formula & space group & system & expt. & theory & remark & result \\
\hline
Ga5AlN6 & P3m1 & - & - & DFT-PBEsol & doubtful: two programs disagree under PBEsol & formation energy -0.72 eV/atom \\
InO$_{3}$Sb & R3m & - & - & DFT-PBEsol & - & elastic Debye temperature 274.7 K \\
CdGa$_{4}$Sb$_{4}$Te & R3m & - & - & DFT (LDA) & doubtful: it includes the strain energy of another functional's geometry & formation energy -0.14 eV/atom \\
GaHfPt$_{2}$ & P6$_{3}$/mmc & (11$\bar{2}$0) plane strained biaxially by -0.75% & - & DFT-PBEsol & - & calculated band gap 0.00 eV \\
In2Al & C2/m & - & - & PET-OMAD-S (machine-learned potential) & - & volume 22.8 Å³/atom \\
Cd$_{6}$O$_{8}$Zr & Fm$\bar{3}$m & - & - & r2SCAN+D3(BJ) & without LO-TO splitting & highest zone-center phonon frequency 592 cm-1 \\
antimony sulfobromide & C2/m & 4 GPa & SbSBr (Pnma) at ambient pressure: volume 26.75 Å³/atom (diffraction) & rVV10 & - & volume 24.8 Å³/atom \\
MgSb$_{4}$Si$_{2}$Sn & I$\bar{4}$ & - & - & DFT-PBEsol & - & volume 29.2 Å³/atom \\
Na2LiAlI4 & I4/mmm & - & - & WC & - & mean electron effective mass 0.19 m_e \\
GdYO2F2 & C2/m & - & - & DFT-PBEsol & - & mean distance from Gd to its 8 nearest neighbours 2.366 Å; mean distance from Y to its 8 nearest neighbours 2.341 Å \\
Ir$_{3}$LaRh$_{2}$ & P6/mmm & - & - & DFT (r2SCAN) & - & density 14.55 g/cm³; mean distance to the nearest neighbour 2.716 Å; lattice constant a 5.305 Å; lattice constant c 4.316 Å; mean distance from the Rh site to its 6 nearest neighbours 2.646 Å \\
Al$_{2}$Mo$_{5}$Ru & P$\bar{4}$m2 & - & - & SevenNet-0 (machine-learned potential) & - & elastic constant C44 56.74 GPa; Poisson's ratio (Hill average) 0.357; longitudinal speed of sound in a polycrystal 6.297 km/s; transverse speed of sound in a polycrystal 2.966 km/s; elastic Debye temperature 400.5 K \\
B$_{2}$La$_{2}$NiPdRh$_{4}$ & I4/mmm & - & - & DFT (r2SCAN) & - & density of states within about 0.4 eV of the Fermi level 0.225 states/eV per atom; highest zone-centre vibration of the computed cell 575.7 cm⁻¹; energy of mixing from LaRh2NiB and LaRh2PdB in the P4/mmm structure -0.608 meV/atom \\
Ga$_{5}$YZn & P4/mmm & - & - & HISS & without LO-TO splitting & highest zone-center phonon frequency 225 cm-1 \\
AlAs$_{2}$B$_{4}$P$_{3}$ & R3m & 6 GPa & - & GFN1-xTB (tight binding) & - & lowest optical phonon at the zone centre (negative if imaginary) 23.50 cm⁻¹ \\
O$_{12}$Se$_{3}$Te & P2 & shear strain of +1.5% between the [001] and [010] directions & - & hybrid DFT (HSE06) & - & calculated smallest direct gap 2.814 eV \\
AsIrTe & Pca2$_{1}$ & - & - & DFT-PBEsol & - & hole mass (harmonic mean over directions) 0.336 m_e; shear modulus (Hill average) 96.53 GPa; Young's modulus (Hill average) 240.2 GPa; Poisson's ratio (Hill average) 0.244; longitudinal speed of sound in a polycrystal 5.054 km/s \\
magnesium indium selenide & I422 & - & - & BEEF-vdW & - & formation energy -0.50 eV/atom \\
CoIrNb$_{2}$ & P4/mmm & - & - & DFT (LDA) & - & density of states within about 0.4 eV of the Fermi level 0.951 states/eV per atom; highest zone-centre vibration of the computed cell 287.0 cm⁻¹ \\
InSScSe & R3m & - & - & DFT (r2SCAN) & - & lowest optical phonon at the zone centre (negative if imaginary) 46.35 cm⁻¹ \\
ZnC$_{4}$H$_{4}$Se$_{4}$ & C2 & - & - & DFT-PBEsol & - & mean electronic relative permittivity 4.522; long-wavelength refractive index (mean over directions) 2.127 \\
C$_{2}$Hf$_{4}$InP & P$\bar{6}$m2 & - & - & r2SCAN+SOC & - & formation energy -1.04 eV/atom \\
CaSb$_{4}$Sr & P$\bar{1}$ & (001) plane strained biaxially by +1% & - & DFT (r2SCAN) & - & volume 31.4 Å³/atom \\
Ba$_{4}$S$_{2}$SeTe & Pmmm & - & - & DFT (r2SCAN) & - & lowest optical phonon at the zone centre (negative if imaginary) 41.78 cm⁻¹ \\
Al$_{3}$MoSc$_{2}$ & R$\bar{3}$m & - & - & HSEsol+SOC & - & density of states within about 0.2 eV of the Fermi level 0.523 states/eV per atom \\
CdO$_{2}$Zn & I$\bar{4}$2d & 12 GPa & - & evGW0@r2SCAN & - & calculated smallest direct gap 1.358 eV \\
In3Ga2As4Bi & R3m & - & - & DFT (r2SCAN) & - & lowest optical phonon at the zone centre (negative if imaginary) 21.73 cm⁻¹ \\
HgPb$_{2}$Se$_{5}$Sn$_{2}$ & Cm & - & - & PET-MAD-S 1.6 (machine-learned potential) & - & shear modulus (Hill average) 18.11 GPa; Young's modulus (Hill average) 46.13 GPa; Poisson's ratio (Hill average) 0.274; longitudinal speed of sound in a polycrystal 2.832 km/s; transverse speed of sound in a polycrystal 1.581 km/s; elastic Debye temperature 171.4 K \\
As$_{3}$Ca$_{4}$Cu$_{4}$Sb & I4mm & 20 GPa & - & DFT (r2SCAN) & - & density of states within about 0.4 eV of the Fermi level 0.106 states/eV per atom \\
LaTi2Zn & P4/mmm & on the lattice of LaSc2Zn & - & PBEsol+DMFT & - & calculated band gap 0.00 eV \\
Sc2Hf2O5Se2 & I4/mmm & - & - & r2SCAN+D3(BJ) & - & calculated band gap 1.72 eV \\
FePdPt$_{2}$ & P4/mmm & -0.75% strain applied along the [110] axis & - & N12 & - & lowest optical phonon at the zone centre (negative if imaginary) 89.97 cm⁻¹ \\